Simulation summary

platinum silicide (PtSi), (101) slab, ~8 Å thick, outermost Pt replaced by Ni by HSE06 (remark: doubtful) → calculated minimum direct energy gap 0.385 eV
(010) InGa2P2Sb surface (Cm, monoclinic), 8.2 Å thick film by PBEsol → calculated minimum direct energy gap 1.086 eV
(010) Sb2Se3 surface (P21/m, monoclinic), 8.0 Å thick film by optB88-vdW → calculated minimum direct energy gap 1.357 eV [lab value: bulk Sb2Se3 (phase not stated): smallest direct gap 1.17 eV (polycrystal, stoichiometric)]
MgHg3ZnTe5 (R3m), (11-20) surface, 6.8 Å film by PBEsol → calculated minimum direct energy gap 1.159 eV
Sr4PbS5 (I4/mmm), (100) surface, 8.4 Å film by r2SCAN → calculated minimum direct energy gap 2.075 eV
strontium palladium telluride (SrPdTe) (P-6m2, hexagonal), (11-20) face, 4.6 Å thick film by sX-LDA → calculated minimum direct energy gap 1.697 eV
(110) pyrite-type MgO2 surface, 6.8 Å thick film by r2SCAN+D3(BJ)-ATM → calculated minimum direct energy gap 3.117 eV [lab value: MgO2 (Pa-3): optical gap 4.41 eV (nanostructure, UV-Vis absorption)]
(010) Ba2HgAsSb surface (P21/m, monoclinic), 7.1 Å thick film by HLE16 → calculated minimum direct energy gap 0.597 eV
cesium yttrium tin chloride (CsYSnCl6) (P312, trigonal) by PBEsol → calculated minimum direct energy gap 3.873 eV
AsP (P3m1), sheet, 1 layer by rVV10 → calculated minimum direct energy gap 2.113 eV [lab value: bulk AsP (alloy, Cmce): band gap 0.23 eV (FTIR absorption)]
barium scandium copper telluride (BaScCuTe3) (P21/m, monoclinic), (001) face, 9.2 Å thick film by AM05 → calculated minimum direct energy gap 0.799 eV
(101) tetragonal rutile SnO2 surface, 10.7 Å thick film by PBEsol → calculated minimum direct energy gap 0.773 eV [lab value: bulk SnO2 (rutile, P42/mnm): band gap 3.8 eV (powder, UV-vis-NIR diffuse reflectance)]